Calculated properties

We ran r2SCAN meta-GGA on V4W3Al [Pmmm] (remark: the magnetic order is undecided) and found that its site magnetic moment (max.) is 0.37 μ_B, its saturation magnetisation μ_0M_s is 0.00 T, its Fermi-level spin polarization magnitude is 0.00 % and its min(E_non-FM) − EFM is -1 meV per magnetic atom.
When TaCu3 [P4/mmm] is calculated with r2SCAN meta-GGA, the enthalpy of formation is 0.09 eV atom⁻¹.
When Y2NiAl4Si2 [I4/mmm] is calculated with r2SCAN meta-GGA, the enthalpy of formation is -0.65 eV atom⁻¹.
We ran r2SCAN meta-GGA on NaBiS2 [I41/amd] and found that its enthalpy of formation is -0.85 eV atom⁻¹.
We ran r2SCAN meta-GGA on Sr3Sb2O8 [R-3m] and found that its ε_elec from r2SCAN is 3.36.
When the (0 0 1) surface plane of Fe3CoGa [Cm] is calculated with r2SCAN meta-GGA, the specific surface energy is 2.08 J/m2.
We ran r2SCAN meta-GGA on YMgCo2Ni2 [Imm2] and found that its mean atomic volume is 14.3 Å^3/atom.
We ran r2SCAN meta-GGA on LaPt5Si3 [Cmcm] and found that its total magnetic moment per atom is 0.00 Bohr magnetons per atom.
When MgNb2O6 [P42/mnm] is calculated with HSE06 hybrid DFT, the computed Eg^dir is 3.62 eV. In experiments on MgNb2O6 (Pbcn), the optical gap is 4.2 eV (single crystal, 15 K, optical absorption edge).
We ran DFT (PBEsol) on Cd24Be7SnSe32 [P-43m] and found that its enthalpy of formation is -0.57 eV atom⁻¹.
We ran r2SCAN meta-GGA on the (0 0 1) surface plane of LuTiSb [I4/mmm] and found that its specific surface energy is 0.91 J/m2.
When the (11-22) surface of Sc3Tc [P63/mmc] is calculated with r2SCAN+rVV10 (remark: perhaps lowered by a distortion), the specific surface energy is 1.37 J/m2.